Mg3MnScN4 in P2/c was studied in r2SCAN, where its volume equals 11.9 Å³/atom.
In the lab, RbBF4 (Pnma) shows a volume of 15.61 Å³/atom (diffraction). Within r2SCAN, RbBF4 in Pnma is found to have a volume of 15.1 Å³/atom.
Within r2SCAN+rVV10, SbSiTe4 in P-1, no. 2 is found to have a volume of 32.8 Å³/atom.
Within r2SCAN+rVV10, AgGa4P3Se2 in C2/c, no. 15 is found to have a volume of 21.4 Å³/atom.
HfGe2N4 in Pbam, no. 55 was studied in r2SCAN, where its volume equals 12.2 Å³/atom.
Ca2La2O5 in P-3, no. 147 was studied in r2SCAN, where its volume equals 15.7 Å³/atom.
Within r2SCAN, NiPd11Tl4H3 in P4/mmm, no. 123 is found to have a volume of 14.1 Å³/atom.
Within r2SCAN, Sc4ZrN2 in C2/m, no. 12 is found to have a volume of 16.9 Å³/atom.
Within r2SCAN, Ti2Mo3Al5 in C2/m is found to have a volume of 15.3 Å³/atom.
Within r2SCAN+D4, GeAs4Te7 in P-3m1, no. 164 is found to have a volume of 28.0 Å³/atom.
Within r2SCAN+rVV10, Cu3As2 in C2/m, no. 12 is found to have a volume of 15.8 Å³/atom.
CaLaMgTaO6 in P-1 was studied in r2SCAN, where its volume equals 12.3 Å³/atom.
InAlSe2S in Cmc21, no. 36 was studied in r2SCAN+rVV10, where its volume equals 24.6 Å³/atom.
Within r2SCAN, Y2In3N5 in P3m1, no. 156 is found to have a volume of 15.2 Å³/atom.
Within r2SCAN, Mg4SnB2 in C2/m, no. 12 is found to have a volume of 17.2 Å³/atom.
Within r2SCAN, Ba2HfNbTe6 in P1 is found to have a volume of 36.4 Å³/atom.